First-principles data

Formula; Space group; Case; experimental value; Method; Result
C4H12Cl6O4Ta2; P-1, triclinic; -; -; vdW-DF2; volume per atom 14 Å³ per atom
Ti2Pt2InSb; I-42d, tetragonal; +1.2% biaxial strain parallel to (001); -; MACE-MPA-0 (machine-learned potential); "energy difference ΔE with respect to the unstrained lattice 2.973 meV atom⁻¹; ⟨σ∥⟩ (tension positive) 1.960 GPa"
CaClI; C2/m; -; -; r2SCAN+D3(BJ); bulk modulus B 15 GPa
C24H16; P2_1, monoclinic; -; C24H16 (P21): optical gap = 2.21 eV (film, UV-vis absorption onset); HISS; computed band gap 1.7 eV